C2H6BaN8O4 (C2/c): calculated and measured properties

### Volume
| source | value | notes |
|---|---|---|
| r2SCAN+rVV10 | 9.9 Å³/atom | calculated |
| expt. | 10.38 Å³/atom | 298 K, diffraction |